{"formula": "Mn3FePd3Ni", "sg": "Imm2", "case": "uniaxial [100] strain of +3%", "xc": "AM05", "remark": "not the ground state", "magnetic moment [μB per atom]": 2.0}
{"formula": "KCdSb", "sg": "P4/nmm", "case": "+3% biaxial strain parallel to (001), zero out-of-plane strain", "xc": "DFT-PBEsol", "remark": "doubtful", "energy relative to the unstrained cell [meV/atom]": 9.561}
{"formula": "Ta5NbN3", "sg": "Cm", "case": "(001) plane strained biaxially by +1%", "xc": "LAK", "density of states within about 0.2 eV of the Fermi level [states/eV per atom]": 0.321}
{"formula": "barium selenide", "sg": "Fm-3m", "case": "lattice parameters set to BaS values", "xc": "HSE06@PBE", "calculated band gap [eV]": 2.6, "lab value": "unstrained BaSe (Fm-3m): band gap 3.7 eV"}
{"formula": "ZnMn2Te4", "sg": "Fd-3m", "case": "(111) plane strained biaxially by -0.75%", "xc": "DFT-PBE", "density of states within about 0.4 eV of the Fermi level [states/eV per atom]": 0.487, "spin polarisation near the Fermi level [%]": 38.28, "largest spin moment on one atom [μB]": 3.667, "energy relative to the unstrained cell [meV/atom]": 0.982, "mean in-plane stress, positive in tension [GPa]": -0.626}
{"formula": "MgFe2Al2O6", "sg": "Pnnm", "xc": "PBE+U", "formation energy [eV per atom]": -2.5}
{"formula": "WSiC2", "sg": "P3m1", "case": "uniaxial [11-20] strain of -1%", "xc": "DFT-PBEsol", "density of states within about 0.4 eV of the Fermi level [states/eV per atom]": 0.332, "energy relative to the unstrained cell [meV/atom]": 1.315, "uniaxial stress, positive in tension [GPa]": -3.674}
{"formula": "W2NiAl5", "sg": "P4/mmm", "xc": "DFT-PBEsol", "volume [Å³ per atom]": 14}
{"formula": "Pb2ZrHfO6", "sg": "P4mm", "case": "(001) plane strained biaxially by +1%", "xc": "DFT-PBE", "hole mass (harmonic mean over directions) [m_e]": 0.679, "energy relative to the unstrained cell [meV/atom]": 1.875, "mean in-plane stress, positive in tension [GPa]": 2.267}
{"formula": "Ba2NiB6O12", "sg": "R-3", "xc": "PET-OMat-S (machine-learned potential)", "remark": "without LO-TO splitting", "highest zone-center phonon [cm⁻¹]": 1500}
{"formula": "MnAu", "sg": "Pm-3m", "xc": "DFT (LDA)", "remark": "not the ground state", "magnetic moment [μB per atom]": 2.0}
{"formula": "CaCo2SnO6", "sg": "R32", "case": "at p = 9 GPa", "xc": "PET-OMat-S (machine-learned potential)", "volume [Å³ per atom]": 10}
{"formula": "PtMn3", "sg": "Pm-3m", "case": "lattice parameters set to PtNi3 values", "xc": "DFT-PBE", "density of states within about 0.2 eV of the Fermi level [states/eV per atom]": 1.193, "spin polarisation near the Fermi level [%]": 15.63, "largest spin moment on one atom [μB]": 0.692, "lab value": "PtMn3 (Pm-3m): ordered moment 3 μB (for Mn, give or take 0.3, at 77 K, by neutron diffraction, on a powder)"}
{"formula": "Cu10Hg2Sb4S13", "sg": "I-42m", "case": "+1% biaxial strain in the (001) plane", "xc": "SevenNet-l3i5+D3(BJ) (machine-learned potential)", "volume [Å³ per atom]": 19}
{"formula": "La2Mn2O7", "sg": "Fd-3m", "case": "lattice parameters set to Y2Mn2O7 values", "xc": "r2SCAN+rVV10", "hole mass (harmonic mean over directions) [m_e]": 2.132, "largest spin moment on one atom [μB]": 2.462}
{"formula": "Ga2Al3P2As3", "sg": "Imm2", "case": "-1% biaxial strain in the (100) plane", "xc": "PET-OMAD-S+D3(BJ) (machine-learned potential)", "volume [Å³ per atom]": 21}
{"formula": "tetragonal diplatinum silicide", "case": "uniaxial [001] strain of +1.5%", "xc": "DFT (LDA)", "volume [Å³ per atom]": 15, "lab value": "unstrained Pt2Si (I4/mmm): volume 15.49 Å³/atom (diffraction)"}
{"formula": "SbBiSe2Te", "sg": "R3m", "xc": "PET-OMAD-S+D3(BJ) (machine-learned potential)", "elastic constant C44 [GPa]": 43.81, "Poisson's ratio (Hill average)": 0.267}
{"formula": "LaScNb2O8", "sg": "I-4", "case": "uniaxial [001] strain of +3%", "xc": "DFT-PBEsol", "lattice constant a [Å]": 5.153, "lattice constant c [Å]": 11.24, "density [g/cm³]": 5.536, "mean distance to the nearest neighbour [Å]": 1.946, "shortest distance from Nb to its first shell of neighbours [Å]": 1.871, "longest distance from Nb to its first shell of neighbours [Å]": 1.875}
{"formula": "Ge5C3", "sg": "Cm", "case": "(001) plane strained biaxially by -1.5%", "xc": "DFT-PBEsol", "remark": "doubtful", "energy relative to the unstrained cell [meV/atom]": 4.209}
{"formula": "Al2B3N3P2", "sg": "Cm", "case": "at p = 20 GPa", "xc": "DFT-PBE", "calculated smallest direct gap [eV]": 1.368}
{"formula": "TiPdSi2", "sg": "P21/m", "case": "(100) plane strained biaxially by -1.6%", "xc": "DFT-PBE", "density of states within about 0.2 eV of the Fermi level [states/eV per atom]": 0.343, "energy relative to the unstrained cell [meV/atom]": 4.323, "mean in-plane stress, positive in tension [GPa]": -2.809}
{"formula": "CuSnO2", "sg": "I4mm", "xc": "DFT (LDA)", "remark": "doubtful", "magnetic moment [μB per atom]": 0.0}
{"formula": "CaSrSn2O6", "sg": "P4/mmm", "xc": "PBE0@PBE", "calculated band gap [eV]": 4.0}